We ran DFT-PBEsol on a (10-10)-oriented film of Ni2InGa2 (thickness t ≈ 11 Å (ordered-cell indices)) and found that its mean density of states in a window of roughly ±0.2 eV centred on EF is 0.462 states/eV per atom.

When the WMoAl2(110) surface (space group P4mm) (film 4.6 angstroms in thickness) is calculated with PBEsol+DMFT, the theoretical energy gap is 0.0 eV.

When Sn2O3 (space group C2/m) is calculated with HISS, the theoretical energy gap is 2.5 eV.

When the BaSrPdAg(110) surface (space group F-43m) (film 16.2 angstroms in thickness) is calculated with DFT (r2SCAN), the mean NN distance is 3.157 angstrom, the film thickness (nucleus to nucleus) is 14.46 angstrom and the shortest interatomic distance d_min is 3.009 angstrom.

When Cl at the S position (site 5 of 6) in Cd2Hg3ZnS6 (space group P3m1) (1/24 substitution) is calculated with hybrid DFT (HSE06) (remark: doubtful: it includes the strain energy of another functional's geometry), the substitutional energy is 0.3 eV.

We ran DFT (LDA) on a neutral Ag-on-Al antisite defect (site 3 of 3) in YAg7Al5 (space group C2) (26-atom supercell) and found that its mean density of states in a window of roughly ±0.4 eV centred on EF is 0.329 states/eV per atom.

When a neutral P-on-As antisite defect (site 3 of 4) in Ga8P3As4Sb (space group Pm) (supercell size: 32 atoms, reference: pure elements) is calculated with DFT (r2SCAN), the formation enthalpy is -0.1 eV.

We ran DFT-PBEsol on Y4As3Te (space group P63/mmc) and found that its mean density of states in a window of roughly ±0.4 eV centred on EF is 0.243 states/eV per atom.

When Ag at the Pd position in Hf4PdGa (space group P4/mcc) (1/4 substitution) is calculated with DFT (r2SCAN), the substitutional energy is 1.7 eV.

When the (001) surface of orthorhombic CaZrO3 (space group Pnma) (11.1 Å film) is calculated with DFT (LDA), the EA is 2.4 eV.

We ran r2SCAN+SOC on Ta at the Zr position in HfZrIr4Zn2 (space group P4/mmm) (1/4 substitution) (remark: doubtful) and found that its mean density of states in a window of roughly ±0.4 eV centred on EF is 0.365 states/eV per atom.

We ran DFT-PBEsol on La2NiTiO6 (space group R-3) (remark: not the ground state) and found that its largest atomic spin magnetic moment is 1.532 Bohr magnetons. Measurements on La2NiTiO6 (P21/c) find an ordered moment of 2.05 μB (for Ni, 1.5 K, neutron powder diffraction).

We ran DD-RSH-CAM on P substituting for Al (site 1 of 2) in CaAl2O4 (space group P21/m) (1 in 8) and found that its theoretical widest band gap in the vicinity of the Fermi level is 5.962 eV and its theoretical electronic gap between occupied and empty levels is 5.962 eV.

We ran HISS on the NiGeO3(0001) surface (space group R-3) (film 9.1 angstroms in thickness) and found that its IP is 7.1 eV.

When a neutral S vacancy (3-fold site) in Ti4PdS8 (space group I-4m2) (26-atom cell, from the pure elements) is calculated with hybrid DFT (HSE06) (remark: doubtful: it includes the strain energy of another functional's geometry), the formation enthalpy is 2.1 eV.

We ran DFT-PBEsol on the Ti2TaSi2(101) surface (space group P4/mbm) (film 9.0 angstroms in thickness) and found that its mean density of states in a window of roughly ±0.2 eV centred on EF is 0.706 states/eV per atom.

We ran DFT (r2SCAN) on a neutral Pb-on-Sc antisite in ScPd2Pb (space group Fm-3m) (32-atom cell) and found that its average nearest-neighbor outward relaxation at the defect site is 0.127 angstrom and its largest displacement magnitude among host-lattice atoms is 0.127 angstrom.

When Ba2Pb2Ta3NbO12 (space group I4mm) is calculated with DFT (r2SCAN), the mean density of states in a window of roughly ±0.4 eV centred on EF is 0.324 states/eV per atom and the BaPbTa2O6–BaPbNb2O6 mixing energy (P4/mmm endmembers as reference) is -6.319 meV/atom.

We ran DFT (r2SCAN) on Ti4RuPd (space group P4/mmm) and found that its formation enthalpy is -0.5 eV atom⁻¹.

We ran optB88-vdW on InMnF3 (space group Ama2) (remark: not the ground state; doubtful: it includes the strain energy of another functional's geometry) and found that its formation enthalpy is -2.2 eV atom⁻¹.

We ran TM on Cd at the In position (site 1 of 2) in In3Te4 (space group R-3m) (1/12 substitution) (remark: doubtful) and found that its mean density of states in a window of roughly ±0.4 eV centred on EF is 0.233 states/eV per atom.

When a (010)-oriented film of Hf3Pt2PdZnIn2 (t_film ≈ 13 Å, surface ∥ parent {10-10}_hex) is calculated with DFT-PBEsol, the work function φ is 4.3 eV.

When the (10-11) surface of hexagonal ZrO (space group P-62m) (10.4 Å film) is calculated with hybrid DFT (HSE06), the mean density of states in a window of roughly ±0.2 eV centred on EF is 0.139 states/eV per atom.

When TiVO4 (space group Pmc21) is calculated with BEEF-vdW, the net magnetization is 0.2 μB/atom.

When a (10-10)-oriented film of Rb2O (thickness ≈ 14 Å, Cs substituted for the outermost Rb) is calculated with DFT-PBEsol, the IP is 2.0 eV.

We ran hybrid DFT (HSE06) on the Hf4GaAsN2(11-20) surface (space group P-6m2) (film 4.9 angstroms in thickness) and found that its theoretical energy gap is 0.0 eV.

When Mo3Co5 (space group Cmmm) is calculated with DFT (r2SCAN), the mass density is 10.07 g cm⁻³, the mean NN distance is 2.517 angstrom, the cell parameter a is 7.284 angstrom, the unit cell dimension b is 7.336 angstrom, the lattice parameter c is 3.594 angstrom and the average distance from Mo to its 12 nearest neighbors is 2.582 angstrom.

When a neutral La-on-Zn antisite in La4Zn2In (space group R-3m) (28-atom cell) is calculated with DFT (r2SCAN), the mean density of states in a window of roughly ±0.4 eV centred on EF is 0.983 states/eV per atom.

When Au3Bi5Sb (space group P31m) is calculated with PET-OMat-S (machine-learned potential), the formation enthalpy is 0.0 eV atom⁻¹.

When CoPd3 (space group I4/mmm) is calculated with MEAM (force field), the atomic volume is 14 A^3/atom.

When a neutral Si self-interstitial in Ge5Si (space group P2/m) (72-atom supercell) is calculated with DFT (r2SCAN), the theoretical widest band gap in the vicinity of the Fermi level is 0.481 eV and the theoretical electronic gap between occupied and empty levels is 0.000 eV.

We ran DFT (r2SCAN) on the SrCa2Pd2(100) surface (space group P4/mbm) (film 11.8 angstroms in thickness) (remark: doubtful) and found that its mean density of states in a window of roughly ±0.2 eV centred on EF is 0.359 states/eV per atom.